Ca2Nd2FeNb3O14 (space group P2/c), interstitial F / r2SCAN+U (remark: 4f moments left out) / change in total magnetization of the cell upon insertion of one F atom: 1 μ_B
cubic nickel aluminum germanide (Ni₆AlGe) (space group Fm3̄m, No. 225) / DFT (r2SCAN) / shear modulus μ: 101 GPa / Young modulus: 261 GPa
monoclinic rubidium zirconium selenide (Rb₂ZrSe₃) (space group C2/c, No. 15) / r2SCAN+rVV10 / volume: 34.0 Å3/atom
SrIrP (space group P213), (201) surface / DFT (r2SCAN) / γ_surf: 1.19 J m⁻²
rhombohedral chromium tin selenide (CrSnSe₃) (space group R3̄, No. 148) / r2SCAN+rVV10 / shear modulus μ: 18 GPa / Young modulus: 48 GPa
tetragonal tantalum rhenium boride (Ta₂ReB₂) (space group P4/mbm, No. 127) / DFT (r2SCAN) / shear modulus μ: 219 GPa / Young modulus: 534 GPa
hexagonal aluminum titanium nitride (AlTi₃N₂) (space group P6₃/mmc, No. 194), (101̄0)-oriented surface / DFT (r2SCAN) / γ_surf: 1.79 J m⁻²
orthorhombic Sc₄Sb₃Se (space group Cmmm, No. 65) / DFT (PBEsol) / bulk modulus K: 75 GPa
trigonal barium platinum titanium oxide (Ba₆PtTi₅O₁₈) (space group P3m1, No. 156) / the study of doping limits (r2SCAN, against HSE06's band edges) / n-type doping limit below the conduction band minimum: 1.46 eV
Hf2InB (space group P63/mmc) / DFT (r2SCAN) / calculated density: 10.55 g/cm^3 / energy relative to competing phases: 60 meV per atom / cohesive energy per atom: 5.84 eV/atom / electronic density of states at the Fermi level N(E_F): 0.48 per eV per atom
monoclinic Sr₂O₂F₂ (space group C2/m, No. 12) / the study of doping limits (r2SCAN, against HSE06's band edges) / p-type doping limit relative to the valence band maximum: -0.12 eV / n-type doping limit below the conduction band minimum: 3.63 eV / minimum of the electron and hole doping limits: -0.12 eV
orthorhombic sodium thulium titanium oxide (NaTmTi₂O₆) (space group Pmn2₁, No. 31) / HSE06+D3 (remark: 4f levels left out) / calculated band gap: 4.18 eV
trigonal titanium vanadium gallium nitride (Ti₃VGa₂N₂) (space group P3m1, No. 156) / DFT (r2SCAN) / calculated density: 5.97 g/cm^3 / energy relative to competing phases: 24 meV per atom / cohesive energy per atom: 5.46 eV/atom / electronic density of states at the Fermi level N(E_F): 0.38 per eV per atom
hexagonal Sc₂RuAl₃ intermetallic (space group P6₃/mmc, No. 194) / DFT (r2SCAN) (remark: the magnetic order is undecided) / largest atomic magnetic moment: 0.13 μ_B / magnetisation μ_0M: 0.05 T / magnitude of the spin polarization at the Fermi level: 21 % / min(E_non-FM) − E_FM: 1 meV per magnetic atom
trigonal PdTeSe (space group P3̄m1, No. 164) / optB86b-vdW / net magnetization: 0.00 μ_B/atom
triclinic FeHgMg₁₄Si₈O₃₂ (space group P1̄, No. 2) / r2SCAN+U / bulk modulus K: 130 GPa
triclinic silver vanadium oxide (Ag₇V₁₈O₄₈) (space group P1, No. 1) / r2SCAN+U / calculated E_gap with SO coupling: 0.34 eV
B20 CoSi (space group P213) / r2SCANh / formation enthalpy: -0.37 eV/atom [observed: formation enthalpy = -24 kcal/mol (FeSi type)]
MnZr15O32 (space group P1) / DFT (r2SCAN) / formation enthalpy: -3.59 eV/atom
orthorhombic rubidium strontium niobium oxide (Rb₂SrNb₂O₇) (space group Fmm2, No. 42) / DFT (r2SCAN) / calculated density: 5.09 g/cm^3 / energy relative to competing phases: -37 meV per atom / cohesive energy per atom: 5.87 eV/atom
monoclinic strontium bismuth oxide (SrBi₂O₄) (space group C2/m, No. 12), scheme: MBD-FI, parts: layers / HSE06+TS (on r2SCAN+rVV10's structures) / exfoliation energy per unit area (HSE06+TS-vdW): 27.6 meV Å⁻²
delta′-NbN, interstitial helium (Heᵢ) / DFT (r2SCAN) / binding energy of an extra helium atom to the host lattice: -5.16 eV / lattice volume expansion due to a single helium interstitial: 5.4 Å3 / change in total magnetization of the cell upon insertion of one He atom: 0.00 μ_B
monoclinic rubidium tungsten oxide (Rb₂WO₄) (space group C2/m, No. 12) / r2SCAN+rVV10 / volume: 19.8 Å3/atom [observed: volume = 20.38 Å³/atom (diffraction)]
cubic YHg intermetallic (space group Pm3̄m, No. 221) / r2SCAN+rVV10 / volume: 25.0 Å3/atom [observed: volume = 24.96 Å³/atom (diffraction)]